DFT results

* AlIn₂N₃ [Cmc2₁, no. 36], uniaxial strain ε = -3% along [010]: RPBE volume per atom 14.2 Å³ per atom
* HgS₂SeZn₂ [Imm2, no. 44]: Stillinger-Weber (force field) (remark: without LO-TO splitting) highest-frequency Γ mode without LO–TO splitting 446 cm^-1
* cubic perovskite BaO₃Zr, uniaxial strain ε = +0.75% along [001]: mBJ computed minimum vertical band gap 4.394 eV [measured: unstrained BaO3Zr (cubic perovskite, Pm-3m): smallest direct gap = 4.89 eV (UV-visible transmittance)]
* AlGa₄N₆Sc [Cm, no. 8]: r2SCAN+D3(BJ)-ATM (remark: doubtful) hole eff. mass (directional harmonic avg.) 0.588 m_e
* Li2NbBiO6 [R-3]: GGA-PBEsol electron effective mass 0.73 m_e
* BaHgF2Cl2 [R-3m]: SevenNet-l3i5 (machine-learned potential) volume per atom 27.1 Å³ per atom
* ZrSiO4 [Pmmm]: rigid-ion Morse (force field) volume per atom 10.8 Å³ per atom [measured: ZrSiO4 (I41/amd): volume = 10.97 Å³/atom (diffraction)]
* Ag₄In₂SbSn [Pmm2, no. 25], pressurized to 4.5 GPa: GGA-PBEsol N(E) within ~0.2 eV of E_F 0.385 states/eV per atom
* Cu2Co3Ni3 [R-3m], at 5 GPa: PET-OMat-S (machine-learned potential) volume per atom 10.9 Å³ per atom
* GeSSnTe [R3m, no. 160]: LDA (remark: doubtful: it includes the strain energy of another functional's geometry) E_form -0.27 eV per atom
* ordered Ta₀.₅Nb₀.₅Co₂ [P-6m2, no. 187], (0001) biaxial strain, ε_∥ = +2.4%, ε_⊥ = 0: GGA-PBEsol ⟨d_NN⟩ 2.500 Å, largest Ta–ligand distance in the first coordination shell 2.944 Å
* CoMoTi [Ima2, no. 46]: LDA N(E) within ~0.2 eV of E_F 1.008 states/eV per atom
* FeGaLa₂O₆ [P4/mmm, no. 123]: r²SCAN computed band gap 0.00 eV
* Bi₂FeO₆Ru [R3, no. 146], uniaxial strain ε = +2.4% along [0001]: r²SCAN magnetic moment 0.49 Bohr magnetons per atom
* B₄CeCo₆Y [P6/mmm, no. 191], +3% equibiaxial strain in (0001): GGA-PBEsol a 5.104 Å, unit-cell parameter c 5.807 Å, calculated density 7.932 g/cm^3, ⟨d_NN⟩ 2.207 Å, minimum distance from Y to its nearest neighbors 2.903 Å, largest Y–ligand distance in the first coordination shell 2.947 Å
* O₄SiTi [F-43m, no. 216]: r²SCAN calculated density 1.887 g/cm^3, ⟨d_NN⟩ 1.649 Å, a 7.897 Å, ⟨d⟩ from the Ti site to its 4 NNs 1.801 Å